crystal & symmetry & theory & result & experiment \\
\hline
alpha-Ga2O3 & - & PBEsol & elastic constant C44 80.21 GPa; Poisson's ratio (Hill average) 0.310; longitudinal speed of sound in a polycrystal 7.349 km/s; transverse speed of sound in a polycrystal 3.853 km/s; elastic Debye temperature 600.8 K & Ga2O3 (C2/m): Poisson's ratio = 0.31 (single crystal, resonant ultrasound spectroscopy), Debye temperature = 738 K \\
HfSn2S3Se3 & R3, no. 146 & MACE-MPA-0+D3(BJ) (machine-learned potential) & elastic constant C44 9.26 GPa; Poisson's ratio (Hill average) 0.258 & - \\
BeMg3STe3 & R3m, no. 160 & PET-OMat-S (machine-learned potential) & elastic constant C44 15.41 GPa; Poisson's ratio (Hill average) 0.324; longitudinal speed of sound in a polycrystal 4.230 km/s; transverse speed of sound in a polycrystal 2.159 km/s; elastic Debye temperature 236.3 K & - \\
Sn3Ge2Si & P3m1, no. 156 & GFN1-xTB (tight binding) & elastic constant C44 19.21 GPa; Poisson's ratio (Hill average) 0.351; Vickers hardness (empirical estimate) 3.284 GPa; longitudinal speed of sound in a polycrystal 4.256 km/s; transverse speed of sound in a polycrystal 2.039 km/s; elastic Debye temperature 224.8 K & - \\
La2AuO2 & I4/mmm, no. 139 & MACE-MPA-0 (machine-learned potential) & elastic constant C44 20.68 GPa; Poisson's ratio (Hill average) 0.300 & - \\
chalcopyrite AgTlSe2 & I-42d, no. 122 & PET-MAD-S 1.6 (machine-learned potential) & elastic constant C44 17.56 GPa; Poisson's ratio (Hill average) 0.390; longitudinal speed of sound in a polycrystal 3.031 km/s; transverse speed of sound in a polycrystal 1.289 km/s; elastic Debye temperature 141.1 K & - \\
Sr3PBr3 & Pm-3m & HISS & elastic constant C44 15.49 GPa; Poisson's ratio (Hill average) 0.236; longitudinal speed of sound in a polycrystal 4.112 km/s; transverse speed of sound in a polycrystal 2.416 km/s; elastic Debye temperature 246.5 K & - \\
HfW2C2 & R-3m & PET-MAD-S 1.6 (machine-learned potential) & elastic constant C44 172.2 GPa; Poisson's ratio (Hill average) 0.278; longitudinal speed of sound in a polycrystal 5.487 km/s; transverse speed of sound in a polycrystal 3.041 km/s; elastic Debye temperature 436.8 K & - \\